Experiment gives Si3N4 (P63/m) a formation enthalpy of -1.226 eV/atom (powder, 298.15 K, fluorine combustion calorimetry). Calculations on beta-Si3N4 with DFT-LDA (remark: doubtful: it includes the strain energy of another functional's geometry) yield an E_form of -1.40 eV per atom. With GGA-PBE, we obtain for rhombohedral Bi2AgCoY2 (space group R3m, rhombohedral) (remark: doubtful: it includes the strain energy of another functional's geometry) an E_form of -0.43 eV per atom. Calculations on rhombohedral Pd6Te5Se (space group R32, rhombohedral) with GGA-PBE (remark: doubtful: it includes the strain energy of another functional's geometry) yield an E_form of -0.24 eV per atom. With MACE-MPA-0+D3(BJ) (machine-learned potential), we obtain for wurtzite-derived MgGeN2 an E_form of -0.75 eV per atom. With rev-vdW-DF2, we obtain for Sn2Ge2SSe3 (space group Pm) an E_form of -0.38 eV per atom. Calculations on orthorhombic CdLi5NaBr8 (space group Immm, orthorhombic) with SevenNet-l3i5+D3(BJ) (machine-learned potential) yield an E_form of -1.61 eV per atom. Calculations on cubic B4P3N (space group P-43m, cubic) with GGA-PBE yield an E_form of -0.28 eV per atom. With PET-OMAD-S+D3(BJ) (machine-learned potential), we obtain for a nanosheet of rhombohedral TiZr2S3Se3 (space group R3, rhombohedral) (number of layers: 1) an E_form of -1.25 eV per atom. As measured, ZrCl4 (P2/c) has a formation enthalpy of -980.52 kJ/mol (polycrystal, 298.15 K, chlorination calorimetry). With MACE-MPA-0+D3(BJ) (machine-learned potential), we obtain for monoclinic ZrCl4 (space group P2/c, monoclinic) an E_form of -2.01 eV per atom. When CuCl (F-43m) is measured, the formation enthalpy is -134.7 kJ/mol (zincblende, 298 K). With PET-MAD-S 1.6 (machine-learned potential), we obtain for zinc blende CuCl an E_form of -0.55 eV per atom. With GGA-PBEsol, we obtain for trigonal InScN2 (space group P3m1, trigonal) an E_form of -0.89 eV per atom. With GGA-PBEsol, we obtain for tetragonal TiHfN2 (space group P4/mmm, tetragonal) (remark: doubtful: it includes the strain energy of another functional's geometry) an E_form of -2.13 eV per atom. With r2SCAN meta-GGA, we obtain for a nanosheet of rhombohedral Sn3S2Se4 (space group R3, rhombohedral) (number of layers: 1) (remark: doubtful: it includes the strain energy of another functional's geometry) an E_form of -0.44 eV per atom. With r2SCAN meta-GGA, we obtain for trigonal Ba3Si6N2O12 (space group P-3, trigonal) an E_form of -2.97 eV per atom. When TiHfO4 (orthorhombic alpha-PbO2 type, disordered, Pbcn) is measured, the formation enthalpy is -2034 kJ/mol (powder, 298 K, oxide-melt solution calorimetry with tabulated oxide enthalpies). With GGA-PBEsol, we obtain for orthorhombic TiHfO4 (space group Pmn21, orthorhombic) an E_form of -3.28 eV per atom. Calculations on rhombohedral Ge4TeS3 (space group R3m, rhombohedral) with MACE-MPA-0 (machine-learned potential) yield an E_form of -0.16 eV per atom. With PBE+D3(BJ), we obtain for monoclinic Al3GaAs3Sb (space group Cm, monoclinic) (remark: doubtful: it includes the strain energy of another functional's geometry) an E_form of -0.30 eV per atom. With PET-MAD-S 1.6 (machine-learned potential), we obtain for GaAlAsSb (space group R3m) an E_form of -0.38 eV per atom. Calculations on monoclinic WNbS2Se2 (space group Cm, monoclinic) with PET-OMAD-S (machine-learned potential) (remark: doubtful: it includes the strain energy of another functional's geometry) yield an E_form of -0.89 eV per atom. With rev-vdW-DF2, we obtain for a nanosheet of monoclinic Hf3SSe3Te2 (space group Cm, monoclinic) (number of layers: 1) an E_form of -1.14 eV per atom. Calculations on La3ScGe3 (space group P-6m2) with r2SCAN meta-GGA yield an E_form of -0.85 eV per atom. Calculations on trigonal TiHf2CN2 (space group P3m1, trigonal) with rev-vdW-DF2 (remark: doubtful: it includes the strain energy of another functional's geometry) yield an E_form of -1.72 eV per atom. Calculations on W2GeSi3 (space group Amm2) with PET-OMat-S (machine-learned potential) yield an E_form of -0.21 eV per atom. Calculations on monoclinic AlInO3 (space group C2/m, monoclinic) with GGA-PBEsol yield an E_form of -2.34 eV per atom.